First-principles data

Compound & Symmetry & Case & Theory & Remark & Result & expt. \\
\hline
tetragonal Al$_2$InN$_4$Y & P-42m & - & rev-vdW-DF2 & - & bulk modulus 147 GPa & - \\
Al3As2Sb & I-4m2 & +0.75% uniaxial strain along [001] & PBE+D3(BJ) & - & hole mass (harmonic mean over directions) 0.211 m_e & - \\
monoclinic HfNbSe$_8$Sn$_2$ & Cm & - & PBE+D3(BJ) & - & mean distance from the Se site to its 3 nearest neighbours 2.696 Å & - \\
tetragonal N$_2$ScY & I4$_1$/amd & - & PET-OMat-S+D3(BJ) (machine-learned potential) & - & formation energy -1.97 eV per atom & - \\
B2 AlCo & - & - & WC & - & density of states within about 0.2 eV of the Fermi level 0.420 states/eV per atom; mean Fermi velocity 3.224 10⁵ m/s & - \\
trigonal Ga$_2$Ge$_2$S$_5$ & P-3m1 & - & DFT (LDA) & - & lowest optical phonon at the zone centre (negative if imaginary) -45.44 cm⁻¹ & - \\
ordered InTe$_{0.25}$Se$_{0.625}$S$_{0.125}$ & - & atomically thin sheet, uniaxially strained in-plane by +1.5%, normal to a shortest lattice vector & DFT-PBEsol & - & electron affinity 4.37 eV & - \\
Sc3BPb & Pm-3m & - & DFT (LDA) & - & volume 19.1 Å³ per atom & volume 19.75 Å³/atom (diffraction) \\
rock salt InN & - & +1.5% equibiaxial strain in (001) & DFT-PBEsol & - & volume 12.8 Å³ per atom & unstrained InN (P63mc): volume 15.39 Å³/atom (diffraction) \\
trigonal NbO$_9$Sr$_3$Zr$_2$ & P-3m1 & +2.25% [11-20] uniaxial strain & PET-OMat-S (machine-learned potential) & - & volume 14.4 Å³ per atom & - \\
monoclinic ordered NbReSe$_{3.5}$Te$_{0.5}$ & Pm & -1.5% equibiaxial strain in (001) & PBE+D3(BJ) & - & density of states within about 0.4 eV of the Fermi level 0.509 states/eV per atom; energy relative to the unstrained cell 5.990 meV/atom; mean in-plane stress, positive in tension -3.044 GPa & - \\
ScB2N3 & C2/m & - & DFT-r2SCAN & doubtful: it includes the strain energy of another functional's geometry & formation energy -1.09 eV per atom & - \\
ZrTi3O8 & C222 & +3% uniaxial strain along [001] & revPBE & - & calculated smallest direct gap 2.230 eV & - \\
Ba5Co2BiO10 & Cm & - & DFT-r2SCAN & - & largest spin moment on one atom 2.810 μB & - \\
TaWMoN3 & R3 & +3% biaxial strain in the (0001) plane & DFT-r2SCAN & - & volume 10.8 Å³ per atom & - \\
trigonal ordered Hg$_{0.25}$Zn$_{0.75}$S & P3m1 & - & HSE06@PBE & - & calculated smallest direct gap 1.729 eV & - \\